Computed values

| crystal | space group | case | method | remark | result | expt. |
|---|---|---|---|---|---|---|
| CaCO3 | Pnma | +1% uniaxial strain along [001] | DFT (PBE) | - | volume 13 Å³/atom | unstrained CaCO3 (Pnma): volume = 11.35 Å³/atom (diffraction) |
| Zn2Mg2OF6 | Pmmn | - | PBE+D3(BJ) | doubtful: it includes the strain energy of another functional's geometry | energy of formation -2.7 eV/atom | - |
| Fe7Co | Im-3m | -1% uniaxial strain along [110] | MEAM (force field) | - | volume 12 Å³/atom | - |
| Ta2HfN3 | P2/m | - | r2SCAN meta-GGA | - | volume 11 Å³/atom | - |
| VTaO5 | P21/m | -3% strain along [100], no Poisson relaxation | HSEsol | - | calculated band gap 2.9 eV | - |
| CoZnO2 | P3m1 | - | PET-OMat-S (machine-learned potential) | not the ground state | lowest optical phonon at the zone centre (negative if imaginary) 89.03 cm⁻¹ | - |
| AlLuLa2O6 | C2/m | -0.8% axial strain in the [001] direction | PBE+D3 | - | calculated smallest direct gap 3.888 eV | - |
| GeSi5 | C2/m | -4.5% strain along [010], no Poisson relaxation | r2SCAN0 | - | calculated smallest direct gap 1.660 eV | - |